Computed values

orthorhombic indium monoselenide (InSe) (Pnnm) by MACE-MPA-0+D3(BJ) (machine-learned potential) -> E_f -0.51 eV atom⁻¹; vs experiment: InSe (phase not stated): formation enthalpy -28.2 kcal/mol (298 K, combustion calorimetry)
orthorhombic tin monosulfide (Pnma) by DFT (r2SCAN) -> computed maximum gap around the Fermi energy 0.965 eV, computed E_gap (HOMO-LUMO) 0.965 eV; vs experiment: band gap 1.16 eV (orthorhombic (GeS-type, Pnma), single crystal, 20 K, x-polarised optical absorption)
hexagonal TaW₂HfSe₈ (P-6m2), selenium-site phosphorus (site 2 of 4), 4.17% P doping by LAK -> DOS within ~0.4 eV of EF 0.308 states/eV per atom
trigonal Mg₃Zn₃S₅Se (P3m1), zinc-site antimony (site 1 of 3), site fraction 1/12 by PET-OMat-S+D3(BJ) (machine-learned potential) -> ΔE_sub 2.91 eV
trigonal Ti₂HfCN₂ (P3m1) by DFT (r2SCAN) -> unit-cell parameter a 3.104 Å, c lattice constant 7.539 Å
diamond cubic Si (Fd-3m) by DFT (r2SCAN) -> G_VRH 69.28 GPa, Hill-averaged Young's modulus 168.0 GPa, C11 168.6 GPa, C12 61.85 GPa, C44 82.47 GPa, ν_VRH 0.213; vs experiment: shear modulus 67 GPa (diamond, 298 K, in the (111) plane), Young's modulus 165 GPa, C11 165.7 GPa (cubic, single crystal), C12 63.9 GPa (diamond, 300 K), C44 80 GPa (single crystal, 300 K), Poisson's ratio 0.28 (diamond cubic, 300 K, (100) orientation)
monoclinic WSSe (Cm) by DFT (LDA) (remark: doubtful: it includes the strain energy of another functional's geometry) -> E_f -0.81 eV atom⁻¹
monoclinic ordered GeSe₀.₅Te₀.₅(010) (Cm), film thickness 10.1 Å by GLLB-SC -> computed minimum direct band gap 1.547 eV
monoclinic yttrium niobate (YNbO₄) (P2/c) by DFT (LDA) (remark: doubtful: it includes the strain energy of another functional's geometry) -> E_f -3.63 eV atom⁻¹
ZrSSe (P1), Al substituting for Zr (next to 3 S and 3 Se), 1 in 12 by DFT (LDA) (remark: doubtful: it includes the strain energy of another functional's geometry) -> ΔE_sub 2.77 eV
hexagonal MoSiC₂ (P6₃mc), neutral carbon-on-silicon antisite, supercell of 32 atoms by DFT-PBEsol -> DOS within ~0.4 eV of EF 0.525 states/eV per atom
trigonal ordered Al₀.₅Ga₀.₅N (P3m1) by DFT-PBEsol -> average volume per atom 10.9 Å³ per atom
trigonal tin dioxide (SnO₂) (P3₁21) by DFT-PBEsol -> E_f -1.37 eV atom⁻¹; vs experiment: SnO2 (tetragonal, P42/mnm): formation enthalpy -580.7 kJ/mol (298 K)
corundum-type indium oxide(0001) (R-3c), film thickness 14.5 Å by DFT-PBE -> VBM depth below vacuum 6.33 eV; vs experiment: In2O3 (Ia-3): ionisation energy 8.15 eV
AgIn (C2/m) by optB88-vdW (remark: doubtful: it includes the strain energy of another functional's geometry) -> E_f 0.04 eV atom⁻¹
InAlPSb (R3m), (11-20) surface, 8.5 Å film by revTPSS (remark: doubtful: it includes the strain energy of another functional's geometry) -> surface energy 0.53 J/m^2
cubic Y₃InN₄ (Pm-3m) by DFT (r2SCAN) -> unit-cell parameter a 4.851 Å, density ρ 6.367 g/cm3, ⟨dNN⟩ 2.425 Å, average bond length from N to its 6 closest atoms 2.425 Å
cubic Li₂CuGe(110) (F-43m), film thickness 8.5 Å by revPBE+D3(BJ) -> DOS within ~0.2 eV of EF 0.386 states/eV per atom
trigonal Ga₂Al₂Se₃S (P3m1), selenium-site chlorine (site 5 of 6), site fraction 1/18 by hybrid DFT (HSE06) -> computed maximum gap around the Fermi energy 1.505 eV, computed E_gap (HOMO-LUMO) 0.000 eV
tetragonal Be₃MnCoZn₃ (P-4m2) by DFT (LDA) -> total magnetic moment per atom 0.20 μB per atom
rhombohedral BiSbSeTe₂ (R3m), two-dimensional structure, thickness of 2 layers by HSE06@PBE -> computed minimum direct band gap 0.785 eV
orthorhombic ordered Sn₀.₅Si₀.₅O₂(010) (Cmmm), film thickness 9.6 Å by DFT (LDA) -> computed energy gap 1.42 eV
2H-aluminum nitride(10-10), film thickness 5.4 Å by HSE06@PBE -> VBM depth below vacuum 6.54 eV; vs experiment: AlN (P63mc): ionisation energy 9.5 eV (air-exposed epitaxial film, unchanged after sputter and anneal, synchrotron ARUPS)
L21 Co₂MnSi(110), film thickness 3.9 Å by DFT (LDA) -> DOS within ~0.2 eV of EF 0.995 states/eV per atom, largest local magnetic moment (spin contribution) 3.010 μB
hexagonal Mn₃Sn (P6₃/mmc) by DFT (LDA) -> largest local magnetic moment (spin contribution) 1.394 μB; vs experiment: ordered moment 3 μB (for Mn, by neutron diffraction)
monoclinic ordered Zr₀.₅Ti₀.₅Se₂ (P2/m) by PBE+D3(BJ) -> unit-cell parameter a 5.927 Å, lattice parameter b 3.613 Å, c lattice constant 6.265 Å, density ρ 5.632 g/cm3, ⟨dNN⟩ 2.585 Å, lattice parameter β (conventional cell) 90.09 °
orthorhombic ZrTi₃Ge₄Si₄ (C222) by DFT (r2SCAN) -> average bond length from Zr to its 10 closest atoms 2.807 Å
wurtzite GaP (P63mc), (11-20) surface, 7.7 Å film by DFT-PBE -> VBM depth below vacuum 5.50 eV; vs experiment: GaP (F-43m): ionisation energy 6.01 eV
orthorhombic CoNiB (Ima2) by PET-OMat-S (machine-learned potential) -> bulk modulus B0 257 GPa
BiP2V3C6, sheet by optB88-vdW (remark: doubtful: it includes the strain energy of another functional's geometry) -> E_mix (reference: BiVC₂ and PVC₂ sheets of the same type) -81.70 meV/atom
TiSTe, neutral vacancy on the tellurium sublattice in a sheet, 36-atom simulation cell, biaxially strained in-plane by +3% by AM05 -> DOS within ~0.4 eV of EF 0.469 states/eV per atom, spin polarization near the Fermi level 12.30 %, total spin magnetic moment of the cell 1.378 μB, largest local magnetic moment (spin contribution) 0.162 μB
dhcp aluminum, substitutional lead dopant (site 1 of 2), biaxial ε∥ = +2% on (0001), doping level 1/36 by DFT-PBEsol -> DOS within ~0.4 eV of EF 0.414 states/eV per atom